Computed values

Within DFT (r2SCAN), Br_S in a sheet of S2 Sn1 (1 in 24) is found to have a work function of 5.29 eV.

Within DFT-PBE, the (001) surface of ZrGe (space group Pnma) (10.8 Å film) is found to have a mean distance to the nearest neighbour of 2.725 Å, a distance between the film's outermost nuclei of 9.276 Å and a shortest distance between two atoms of 2.646 Å.

Within DFT (LDA), Ge substituting for Si (next to 2 Hf, 6 Si, 1 Ti and 3 W) in TiW2HfSi4 (space group Pmm2) (6.25% Ge) (remark: doubtful: the cells may differ in a second way, such as a distortion that only some of them made, so their differences needn't come from the stated change) is found to have a density of states within about 0.4 eV of the Fermi level of 0.498 states/eV per atom.

Within DFT (r2SCAN), Nb2MoSi6 (space group C222) is found to have a computed band gap of 0.00 eV.

the Ga1 In1 S3(010) surface (space group Cm) (5.8 Å film) was studied in DFT-PBE, where its ionization potential equals 6.23 eV.

Within DFT-PBEsol, the (100) surface of WMoSi4 (space group C2/m) (7.8 Å film) is found to have a surface energy of 2.67 J/m².

S2 Se1 Sn3 (space group P3̄m1) was studied in hybrid DFT (HSE06) (remark: doubtful: the k-points may have missed a band edge, or a crossing of bands), where its computed widest gap near the Fermi level equals 0.227 eV and its computed gap between filled and empty levels equals 0.227 eV.

A 2D sheet of Hf1 S1 Se1 Sn2 Te4 was studied in PET-OMat-S (machine-learned potential), where its energy of formation equals -0.47 eV per atom.

the rock-salt SnSe(110) surface (space group Fm3̄m) (8.4 Å film) was studied in DFT (LDA), where its ionization potential equals 4.78 eV. When SnSe (orthorhombic (GeS-type, Pnma)) is measured, the ionisation energy is 4.92 eV ((100) face, XPS secondary cut-off).

Within PBE+D3(BJ), Te_Br in demicheleite-(Br) (BiSBr) (12.5% Te) is found to have a lattice constant a of 8.195 Å, a lattice constant b of 4.068 Å, a lattice constant c of 9.686 Å, a mean distance from the doped site to its 2 nearest neighbours of 3.102 Å and a change in volume per atom of 0.495 %.

the orthorhombic CsPbBr₃(010) surface (4.7 Å film) was studied in HSE06@PBE, where its ionization potential equals 7.00 eV. Measurements on CsPbBr3 (perovskite, Pnma) find an ionisation energy of 5.5 eV (film, ultraviolet photoelectron spectroscopy).

Within revTPSS, the chalcopyrite CuBS₂(110) surface (7.0 Å film) (remark: doubtful: it includes the strain energy of another functional's geometry) is found to have a surface energy of 0.22 J/m².

Pt1 S4 Sn1 (space group P2/m) was studied in LDA (VWN), where its computed band gap equals 0.59 eV.

Si_Ga (4-fold site) in ordered GaAl₀.₅In₀.₅O₃ (space group Cm) (1 in 6) was studied in DFT-PBE, where its lattice constant a equals 12.79 Å, its lattice constant b equals 3.139 Å, its lattice constant c equals 5.940 Å, its mean distance from the doped site to its 4 nearest neighbours equals 1.665 Å and its change in volume per atom equals 0.528 %.

The (110) surface of rock-salt BaSe (space group Fm-3m) (9.3 Å film) was studied in SCAN, where its electron affinity equals 1.78 eV. Experiment gives BaSe (cubic, Fm-3m) an electron affinity of 0.95 eV (298 K).

Co1 Cu3 Ni2 (space group Pmmm) was studied in MACE-MPA-0 (machine-learned potential) (remark: without LO-TO splitting), where its top optical phonon equals 256 cm⁻¹.

the Ag2 Ba1 Se4 Sn1(001) surface (space group I222) (8.6 Å film) was studied in DFT-PBE, where its ionization potential equals 5.14 eV.

Within DFT (r2SCAN), ordered Al₀.₇In₀.₁Ga₀.₂As₀.₄Sb₀.₆ (space group Pm) is found to have a volume of 27.2 Å³ per atom.

Within PBE+D3(BJ), Sn substituting for Ga in InGaS2 (space group P-6m2) (1 in 8) is found to have a computed widest gap near the Fermi level of 0.691 eV and a computed gap between filled and empty levels of 0.000 eV.

Within DFT-PBEsol, Al4 Ni3 (space group C2/m) is found to have a density of states within about 0.2 eV of the Fermi level of 0.499 states/eV per atom.

the Al4 B1 Sb5(100) surface (space group Imm2) (8.4 Å film) was studied in DFT-PBEsol, where its ionization potential equals 4.87 eV.

Within DFT-PBEsol, neutral Cuᵢ in ordered Hf₀.₇₅Zr₀.₂₅O₂ (space group Pmm2) (24-atom cell) (remark: doubtful: the moment doesn't fit the electron count, so bands are partly filled on this k-mesh) is found to have a net spin moment of the cell of 0.622 μB and a largest spin moment on one atom of 0.145 μB.

the stage-1 LiC₆(101̄0) surface (14.9 Å film) was studied in DFT-PBEsol, where its mean distance to the nearest neighbour equals 1.524 Å, its distance between the film's outermost nuclei equals 13.58 Å and its shortest distance between two atoms equals 1.292 Å.

Neutral V_Y in Al1 O3 Y1 (space group Imma) (40-atom cell) was studied in DFT-PBEsol, where its net spin moment of the cell equals 3 μB and its largest spin moment on one atom equals 0.440 μB.